- Zr₄P₃Te₂ in R3m, #160: r2SCAN+rVV10 spin polarisation of the current, negative for the minority spin 0.0 %, root-mean-square Fermi velocity 4.51 10⁵ m/s, lowest plasma frequency of any direction 1.49 eV, resistivity times mean free path 28.4 10⁻¹⁶ Ω m², resistivity times mean free path, along the best axis 21.5 10⁻¹⁶ Ω m², resistivity times mean free path, along the worst axis 79.3 10⁻¹⁶ Ω m²
- ZnCu₃RhSc in R3m, #160: DFT-r2SCAN volume 13.5 Å³/atom
- Y2O2(O2) in C2/m, gap: HSE06, wavelength: 589, thickness: 500: an independent-particle absorption spectrum (r2SCAN+rVV10, shifted to HSE06's gap) calculated height of the onset of absorption above the band gap 0.25 eV, refractive index at 589 nm 1.94, birefringence at 589 nm 0.152
- TaWO₇Cl in P-1, #2: r2SCAN+rVV10 volume 13.9 Å³/atom
- BaMgGe in P4/nmm: r2SCAN+rVV10 volume 28.3 Å³/atom [experiment: volume = 28.42 Å³/atom (diffraction)]
- IrLaS₃ in Cmcm, #63: DD-r2SCANH with spin-orbit coupling calculated band gap 1.46 eV
- ordered GaI₀.₅Cl₃.₅ in C2, #5: rev-vdW-DF2 density 2.83 g/cm³, energy above competing phases 26 meV/atom
- double perovskite MoMgBa₂O₆: an optimally tuned hybrid (PBE-based, with a spin-orbit correction) calculated excess of the least direct gap over the band gap, by the optimally tuned hybrid 0.06 eV
- Cs2Li3Br5 in C2/m: r2SCAN+rVV10 formation energy -1.86 eV/atom
- OsRuSi₂ in P2₁, #4: DFT-r2SCAN electronic permittivity 26.35, lowest optical vibration at Γ 136 cm⁻¹, highest vibration at Γ, with the longitudinal shift 493 cm⁻¹
- ordered Na₀.₅Li₀.₅Br in Pmn2₁, #31: DFT-r2SCAN magnetic moment 0.00 μB/atom
- TiNiBe2 in Fm-3m: DFT-r2SCAN density 4.99 g/cm³, energy above competing phases 106 meV/atom, cohesive energy 4.52 eV/atom, states at Fermi level 0.52 per eV per atom